Calculated properties

tin antimonide in #123, +1.5% uniaxial strain along [110], other dimensions held by DFT-PBEsol => density of states within about 0.2 eV of the Fermi level 0.582 states/eV per atom
lead calcium zirconium oxide Pb7CaZr8O24 in #221 by DFT-PBE => formation energy -2.55 eV per atom
S4Se2VZr2, ultrathin sheet by DFT-PBE => net magnetic moment 0.12 μB per atom
BGa2N2Sb in #156 by rev-vdW-DF2 => density of states within about 0.2 eV of the Fermi level 0.148 states/eV per atom
SrPbTi2O6 in Imm2, -1.5% uniaxial strain along [001] by DFT-r2SCAN => volume 12.1 Å³ per atom
tin monoxide, ultrathin sheet, +1.5% biaxial strain in its plane by DFT-PBE => electron affinity 2.46 eV
zinc blende scandium nitride by B3LYP => computed smallest direct gap 4.056 eV [experimental value: ScN (rock-salt, Fm-3m): smallest direct gap = 2.1 eV]
TiTaCo6 in P4/mmm, +3% uniaxial strain along [100] by SCAN => volume 11.4 Å³ per atom
GeSi2Sn in #160, +2.4% uniaxial strain along [1-100], other dimensions held by PET-MAD-S 1.6 (machine-learned potential) => energy relative to the unstrained cell 4.781 meV/atom, uniaxial stress, positive in tension 2.629 GPa
Y3In2Al3N8 in Cm, -0.8% biaxial strain in the (001) plane by SevenNet-0 (machine-learned potential) => energy relative to the unstrained cell -0.725 meV/atom, mean in-plane stress, positive in tension -1.472 GPa
matlockite (PbFCl) in P4/nmm by r²SCAN+rVV10 => mean electron effective mass 0.42 electron masses
beta-silver aluminate, -2.4% biaxial strain in the (010) plane by WC => volume 12.4 Å³ per atom [experimental value: unstrained AgAlO2 (Pna21): volume = 12.73 Å³/atom (diffraction)]
YAlO3 in R32, +2.4% uniaxial strain along [1-100], other dimensions held by DFT-r2SCAN => mean electron effective mass 0.52 electron masses
intermetallic CoAg2Al in #156, at 5 GPa by DFT (LDA) (remark: doubtful) => net magnetic moment 0.27 μB per atom
MoSe2Te2W in #156, at 3 GPa by GW (G0W0 from PBE) (remark: doubtful) => computed band gap 0.67 eV
SiGe3O8 in Immm, +3% biaxial strain in the (001) plane by rigid-ion Morse (force field) => volume 9.6 Å³ per atom